Calculations on Zr2Al4C5 in No. 166 with DFT (r2SCAN) yield a ΔE_f of -0.50 eV atom⁻¹. Experiment gives NbSe2 (P63/mmc) a work function of 5.9 eV. With r2SCAN+rVV10, we obtain for the 1T-niobium diselenide(0001) surface in No. 164 (Se termination above Nb) a work function Φ of 5.11 eV. Calculations on the (Pt_Si + Si_Pt) defect complex in ErPt2Si2 in No. 129 (charge: 0) with DFT (r2SCAN) yield an antisite pair formation energy (nearby sites) of 1.51 eV. Calculations on diffusion of interstitial Mn in ordered Si0.5Ge0.5 in No. 216 (ordered zinc-blende, neutral charge state, unpaired electrons: 3) with hybrid DFT (HSE06) yield an E_mig for 3D diffusion of 0.60 eV. With r2SCAN+rVV10, we obtain for the (0001) surface of TlBi2 in P6/mmm (ending in half a plane of Tl over 2 Bi) a work function Φ of 3.60 eV. Calculations on a random solid solution of YSi0.5Ga0.5 in No. 63 with DFT (r2SCAN) yield a ΔE_f of -0.85 eV atom⁻¹. With DFT (r2SCAN), we obtain for the (112) surface of Zr3SnO8 in I-42m (ending in 2 O over O, from the bulk band edges) a conduction band minimum below the vacuum level of 2.85 eV. With DFT (r2SCAN), we obtain for a dilute Si impurity in tau-manganese aluminum in No. 123 (remark: it replaces Al) an enthalpy of dissolution per solute atom at saturation of 0.12 eV and a volume change of the host lattice of -4.3 Å³ per solute atom. Calculations on the point defect H_i in ordered SiSe0.5S1.5 in No. 8 with r2SCAN+rVV10 with HSE06 band edges yield a no-phonon line energy for electron trapping by the defect in charge state 0 of 1.96 eV and a reorganisation energy λ for electron capture by a centre of charge 0 of 1.98 eV. Calculations on the point defect La_Ba in Ba2Bi2O7 in No. 74 (at (0, 0, 0), Wyckoff 4a) with r2SCAN with HSE06 band edges (remark: further charges may be stable; Its formation energy is below zero at every Fermi level, so either the crystal takes up this defect in bulk, or a competing phase that would limit it isn't listed) yield a (+/0) donor level above the valence band of 1.42 eV and a (+/0) donor level below the conduction band of 0.01 eV. With hybrid DFT (HSE06), we obtain for the point defect Al_Mg in magnesium chromate in No. 63 (remark: further charges may be stable) a (+/0) donor level above the valence band of 2.78 eV and a (+/0) donor level below the conduction band of 1.01 eV. With r2SCAN+rVV10, we obtain for the Cs3SmP2S8(100) surface in No. 14 (Cs termination above S) (remark: 4f levels left out) a scalar surface stress ½ Tr f (positive if tensile) of 0.0 N/m. With r2SCAN+rVV10, we obtain for electron self-trapping in Ba2TiS4 in No. 11 a polaron stabilization energy of 0.19 eV, a level depth from the CBM (E_CBM − E) of 0.56 eV, a distortion energy E_dist of 0.37 eV and a hopping activation energy E_a of 0.03 eV. With r2SCAN+U, we obtain for the CoAs2O6(10-11) surface in No. 162 (O termination above O and As, from the bulk band edges) an E_vac − E_VBM of 8.04 eV. Calculations on the (100) surface of NiSi64 in P-43m (ending in 8 Si over 8 Si, 8 Si, 8 Si, 8 Si, 8 Si and 8 Si) with DFT (r2SCAN) yield a work function Φ of 5.01 eV. With DFT (r2SCAN), we obtain for a random solid solution of In0.667Sc5.333WO12 in No. 148 a ΔE_f of -3.37 eV atom⁻¹. With DFT (r2SCAN), we obtain for the (01-12) surface of Pd3Pb2Se2 in R-3m (ending in half a plane of PdPb2 over Se) a work function Φ of 3.98 eV. With hybrid DFT (HSE06), we obtain for the aluminum fluoride(010) surface in No. 63 (a half layer of Al termination above F, from the bulk band edges) an E_vac − E_VBM of 12.86 eV. Calculations on the point defect V_Mn[0] in Zr4MnBi2 in No. 140 (Mn-rich) with DFT (r2SCAN) yield a variation of the total magnetic moment of 7.3 Bohr magnetons. Calculations on the point defect In_Li in ferroelectric lithium niobate in No. 161 with r2SCAN with HSE06 band edges (remark: further charges may be stable) yield a PL band width W(300 K) for hole capture by the +1 state of 0.54 eV. Calculations on a dilute Si impurity in D019 Co3Pt in No. 194 with DFT (r2SCAN) (remark: it replaces Co; with a chemical potential of -0.1 eV for the replaced atom) yield an enthalpy of dissolution of the solute from its elemental form of -0.73 eV. Calculations on AgFe2Mo3O12 in No. 2 with r2SCAN+U yield a magnetic moment per atom of 0.00 Bohr magnetons per atom. With DFT (r2SCAN), we obtain for the La3YAl8(10-11) surface in No. 156 (a half layer of La termination above LaAl) a work function Φ of 2.91 eV. With r2SCAN+rVV10 with HSE06 band edges, we obtain for the point defect Li_Zn in ordered ZnTe0.5Se0.5 in No. 8 (at (0.75, 0, 0.22), Wyckoff 2a) a (0/-) acceptor level above the valence band of 0.05 eV and a (0/-) acceptor level below the conduction band of 2.05 eV.